DFT results

Task: estimate the DFT-LDA result for monoclinic In₅GaSb₃As₃ (space group Cm).
Answer: volume 29.6 A^3/atom

Task: estimate the optB88-vdW result for hexagonal KS (dipotassium disulfide) (space group P6₃/mmc) (initial structure: wurtzite).
Answer: N(E) within ~0.2 eV of EF 3.343 states/eV per atom, average Fermi velocity 0.703 10⁵ m/s and total energy with respect to the P-62m structure 701.0 meV/atom

Q: What does DFT (PBEsol) give for BaGe6 (space group Cmcm)?
A: The N(E) within ~0.4 eV of EF is 0.296 states/eV per atom.

Task: estimate the EAM (force field) result for tetragonal Au₃Mg (space group I4/mmm).
Answer: volume 17.6 A^3/atom
Experiment gives Au3Mg (Cmcm) a volume of 16.92 Å³/atom (diffraction).

Task: estimate the EAM (force field) result for orthorhombic PdPt₆Ni₅ (space group Immm).
Answer: lowest zone-center optical phonon frequency (negative if imaginary) 63.96 cm⁻¹

Task: estimate the r2SCAN meta-GGA result for delta3-molybdenum mononitride (pressure: 20 GPa).
Answer: volume 9.6 A^3/atom
Experiment gives MoN (P63mc) at ambient pressure a volume of 10.01 Å³/atom (diffraction).

Task: estimate the PET-OMat-S (machine-learned potential) result for Ba2Ni3O5 (space group Cmmm) (remark: doubtful: it relaxed to a cell whose proportions differ from the given one's by over 8%).
Answer: volume 15.3 A^3/atom

Task: estimate the r2SCAN meta-GGA result for rhombohedral PdPbI₆ (space group R-3m) (+1.5% biaxial strain parallel to (0001)).
Answer: strain energy Es 0.947 meV/atom and mean in-plane stress (negative in compression) 0.218 GPa

Q: What does PET-OMAD-S (machine-learned potential) give for VNiSi (space group Pnma) (+1.5% shear strain between [001] and [100])?
A: The strain energy Es is 0.815 meV/atom and the shear stress is 1.466 GPa.

Q: What does r2SCAN meta-GGA give for hexagonal Mn₂Ge (space group P6₃/mmc) (uniaxial strain ε = -2% along [0001])?
A: The N(E) within ~0.2 eV of EF is 0.633 states/eV per atom, the spin polarisation in the vicinity of the Fermi level is -17.38 % and the highest spin moment of any atom is 2.875 μ_B.

Q: What does rVV10 give for monoclinic NbMn₂O₆ (space group C2/m)?
A: The lowest zone-center optical phonon frequency (negative if imaginary) is -49.72 cm⁻¹.

Task: estimate the rVV10 result for rhombohedral HfZrVSe₆ (space group R3).
Answer: net spin moment 0.13 Bohr magnetons per atom

Task: estimate the r²SCAN+D3(BJ) result for Hf3Se2Te4 (space group P-3m1).
Answer: second-order elastic constant C33 35.74 GPa, second-order elastic constant C44 11.78 GPa and Poisson's ratio (Hill) 0.204

Task: estimate the PET-OMAD-S+D3(BJ) (machine-learned potential) result for rhombohedral BiPTe₃ (space group R3m).
Answer: shear modulus (VRH average) 22.89 GPa, polycrystalline Young's modulus (Hill) 60.61 GPa, second-order elastic constant C11 85.62 GPa, second-order elastic constant C12 30.80 GPa, second-order elastic constant C13 52.31 GPa and second-order elastic constant C33 76.37 GPa

Task: estimate the DFT-LDA result for rhombohedral BaAl₂ZrO₆ (space group R32) (pressure: 3 GPa).
Answer: calculated minimum direct band gap 3.027 eV

Q: What does r²SCANh+SOC give for Ag3LaGa2O6 (space group C2/m) (-2% uniaxial strain along [100])?
A: The calculated VBM–CBM gap is 2.14 eV.

Q: What does DFT (PBEsol) give for tetragonal ordered Zr₀.₅Ti₀.₅O₂ (space group I-4m2)?
A: The enthalpy of formation is -3.28 eV per atom.
Experimentally, ZrTiO4 (orthorhombic alpha-PbO2 type, disordered, Pbcn) has a formation enthalpy of -2015 kJ/mol (powder, 298 K, oxide-melt solution calorimetry with tabulated oxide enthalpies).

Q: What does r²SCAN50 give for monoclinic SbAlCl₆ (space group C2/m) (-0.5% biaxial strain parallel to (010))?
A: The calculated VBM–CBM gap is 7.09 eV.

Task: estimate the DFT-LDA result for rhombohedral BaSc₂FeO₆ (space group R-3).
Answer: N(E) within ~0.2 eV of EF 0.568 states/eV per atom, spin polarisation in the vicinity of the Fermi level -100 % and highest spin moment of any atom 1.718 μ_B

Task: estimate the evGW0@r²SCAN result for monoclinic NaHg₂GaSe₃S (space group Cm).
Answer: calculated minimum direct band gap 1.241 eV

Task: estimate the HSE06+D3 result for rhombohedral P (phosphorus) (space group R-3m) (uniaxial strain ε = +1.2% along [0001]).
Answer: calculated VBM–CBM gap 3.75 eV
As measured, unstrained P (black phosphorus (orthorhombic), Cmce) has a band gap of 0.33 eV (4.4 K, scanning tunneling spectroscopy).

Q: What does r²SCAN+rVV10 give for TiSn2PtSe8 (space group Cm)?
A: The N(E) within ~0.4 eV of EF is 0.235 states/eV per atom.

Q: What does r2SCAN meta-GGA give for tetragonal Sc₄RuCo (space group I422) (pressure: 8 GPa)?
A: The volumetric change is -7.043 %.

Task: estimate the r²SCAN+D3(BJ) result for V3TeSe5 (space group Cm).
Answer: calculated VBM–CBM gap 0.00 eV